| compound | space group | system | lab value | theory | remark | ionization potential [eV] |
|---|---|---|---|---|---|---|
| (101̄0) wurtzite CdSe surface | - | thickness t = 14.9 Å | CdSe (P63mc): ionisation energy = 6.6 eV (photoemission threshold) | HSE06@PBE | - | 6.2 |
| ordered Sn₀.₅Ge₀.₅Bi₂Te₄ | C2/m | ultrathin sheet, 2 ML | - | rev-vdW-DF2 | - | 5.1 |
| scandium gallium aluminum nitride ScGaAlN₃ | Imm2 | (010) face, thickness t = 4.4 Å | - | optB88-vdW | - | 4.6 |
| (010) ordered In₀.₇₅Ga₀.₂₅As₀.₅Sb₀.₅ surface | Cm | thickness t = 11.0 Å | - | HSE06 | - | 5.1 |
| (010) monoclinic NaOH surface | - | thickness t = 5.1 Å | - | r²SCAN | - | 4.4 |
| GeBiSbTe₄ | R3m | ultrathin sheet, thickness 1 layer | - | rev-vdW-DF2 | doubtful | 5.4 |
| (111) vacancy-ordered double perovskite Rb₂SnBr₆ surface | Fm3̄m | thickness t = 18.4 Å | - | WC | - | 6.2 |
| (100) GeTiO₄ surface | Cmmm | thickness t = 13.0 Å | - | PBE | - | 7.6 |